DFT results

Within r²SCAN, La2InGa [#123] is found to have a cell parameter a of 3.851 Å, a c of 7.794 Å, a mass density of 6.641 g/cm³, an avg. NN distance rNN of 3.317 Å and a smallest interatomic separation of 3.284 Å.
Within HSE06+D3, ZrPtSSe3 [#6] is found to have a cell parameter a of 6.055 Å, a lattice constant b of 3.686 Å, a c of 6.083 Å, a mass density of 6.791 g/cm³, an avg. NN distance rNN of 2.485 Å and a lattice parameter β (conventional cell) of 90.13 deg.
rhombohedral neodymium oxyfluoride was studied in PBEsol, where its cell parameter a equals 3.912 Å, its c equals 19.50 Å, its mass density equals 6.913 g/cm³, its avg. NN distance rNN equals 2.372 Å and its smallest interatomic separation equals 2.313 Å. In the lab, it shows a = 3.955, c = 19.711 Å (powder X-ray diffraction). In the lab, NdOF (phase not stated) shows a density of 6.69 g/cm³.
Within r²SCAN, MgZn7O8 [R3m] is found to have a cell parameter a of 3.221 Å and a c of 63.02 Å.
Within r²SCAN, Cu substituting for Pd in Hf2RuPdBi2 [Fdd2] (1 in 4) is found to have a cell parameter a of 9.062 Å, a lattice constant b of 9.114 Å, a c of 12.79 Å, an avg. dopant–NN distance (8 neighbors) of 2.783 Å and a ΔV_atom/V_atom of 0.066 %.
Within r²SCAN, Cu4P3Se4 [#2] is found to have a cell parameter a of 6.438 Å, a lattice constant b of 7.078 Å and a c of 10.61 Å.
Within r²SCAN, Ga2AlNP2 [#8] is found to have a cell parameter a of 12.32 Å, a lattice constant b of 3.625 Å and a c of 10.24 Å.
A Si_As center (site 3 of 8) in In5Al3As8 [#160] (1 in 24) was studied in r²SCAN, where its cell parameter a equals 4.201 Å, its c equals 82.52 Å, its avg. dopant–NN distance (4 neighbors) equals 2.504 Å and its ΔV_atom/V_atom equals -0.026 %.
Within r²SCAN, a S_N center in ZnHfN2 [#122] (1 in 16) is found to have a cell parameter a of 4.763 Å, a c of 9.785 Å, an avg. dopant–NN distance (4 neighbors) of 2.391 Å and a ΔV_atom/V_atom of 3.264 %.
TiTa8 [#139] was studied in r²SCAN, where its cell parameter a equals 9.886 Å, its c equals 3.301 Å, its mass density equals 15.39 g/cm³, its avg. NN distance rNN equals 2.848 Å and its smallest interatomic separation equals 2.844 Å.
V substituting for Sn in BaLa2SnO6 [P21/c] (1 in 4) was studied in HSE06, where its cell parameter a equals 5.789 Å, its lattice constant b equals 6.306 Å, its c equals 10.47 Å, its avg. dopant–NN distance (6 neighbors) equals 1.986 Å and its ΔV_atom/V_atom equals -1.594 %.
Within r²SCAN, Zn substituting for Hg (site 1 of 3) in Cd2Hg5Te7 [I-4m2] (1 in 10) is found to have a cell parameter a of 4.626 Å, a c of 45.64 Å, an avg. dopant–NN distance (4 neighbors) of 2.671 Å and a ΔV_atom/V_atom of -1.605 %.